Calculated properties

We ran GW (G₀W₀@PBE) on orthorhombic NaSi2N3 [Cmc2_1] (-1.6% uniaxial strain along [010]) and found that its calculated direct gap E_g,dir is 6.194 eV.
We ran DFT (LDA) on C [Fd-3m] (+1% biaxial strain in the (001) plane) and found that its calculated direct gap E_g,dir is 5.363 eV. As measured, unstrained C (Fd-3m) has a smallest direct gap of 7.3 eV (ultraviolet reflectance with Kramers-Kronig analysis).
We ran PBE+D4 on tetragonal ordered Li0.8Na0.2F [I4/mmm] (+2.25% shear strain between [001] and [100]) and found that its calculated direct gap E_g,dir is 7.962 eV.
We ran HSE03 on rhombohedral lead zirconate titanate 50/50 [R3m] (-1% biaxial strain in the (0001) plane) and found that its calculated direct gap E_g,dir is 4.047 eV.
We ran DFT (PBEsol) on monoclinic W2InCuO8 [P2] (-2% uniaxial strain along [001]) and found that its calculated direct gap E_g,dir is 0.790 eV.
We ran HSE06@PBE on rhombohedral B6N5P [R3] and found that its calculated direct gap E_g,dir is 5.156 eV.
When tetragonal Sn2HfBa3O9 [P4/mmm] (+0.5% uniaxial strain along [110]) is calculated with DFT (LDA), the calculated direct gap E_g,dir is 1.566 eV.
When TiO2 [P3221] (on the lattice of GeO2) is calculated with DFT (PBEsol), the calculated direct gap E_g,dir is 3.670 eV. As measured, unstrained TiO2 (anatase, I41/amd) has a smallest direct gap of 3.5 eV.
We ran HSE06@PBE on rhombohedral ZnCdLi2F6 [R3] and found that its calculated direct gap E_g,dir is 6.288 eV.
When Ag6SiMoO8 [R3] is calculated with DFT (PBE), the calculated direct gap E_g,dir is 0.930 eV.
We ran DFT (r2SCAN) on Ga2B3N3P2 [Cm] (on the lattice of Al2B3N3P2) and found that its calculated direct gap E_g,dir is 2.212 eV.
We ran rSCAN on YSc2InN4 [I-4m2] and found that its calculated direct gap E_g,dir is 1.193 eV.
We ran DFT (PBE) on zinc blende aluminum monophosphide and found that its calculated direct gap E_g,dir is 3.060 eV. Measurements on AlP (F-43m) find a smallest direct gap of 3.62 eV (zincblende, 300 K, excitonic gap, photoluminescence).
When 2H-tungsten(IV) selenide [P6_3/mmc] (at 1.5 GPa) is calculated with PBE+D3(BJ), the calculated direct gap E_g,dir is 1.602 eV. In experiments on WSe2 (P63/mmc) at ambient pressure, the smallest direct gap is 1.62 eV (300 K, piezoreflectance).
When tetragonal Ga2BiLaO6 [P4/mmm] (at 12 GPa) is calculated with mBJ, the calculated direct gap E_g,dir is 3.639 eV.
When monoclinic AlGaIn4P6 [Cm] (+2.25% shear strain between [001] and [010]) is calculated with HSE06@PBE, the calculated direct gap E_g,dir is 1.738 eV.